Computed values

As measured, RuBaO3 (Pm-3m) has a saturation moment per atom of 0.16 μB (3C cubic perovskite).
Q: What does r²SCAN give for cubic perovskite RuBaO3 in Pm-3m, no. 221?
A: The net magnetization is 0.4 Bohr magnetons per atom.

Q: What does r²SCAN give for NaSn2As2 in R-3m?
A: The net magnetization is 0.0 Bohr magnetons per atom.

Task: estimate the r²SCAN result for TaHfBa2O6 in P4/mmm, no. 123.
Answer: formation energy per atom -3.4 eV per atom

Q: What does HSE06 give for InZn5Cd4MgLiS12 in P2/m, no. 10?
A: The calculated smallest direct gap is 2.72 eV and the bandgap calculated with spin–orbit coupling (SOC) is 2.71 eV.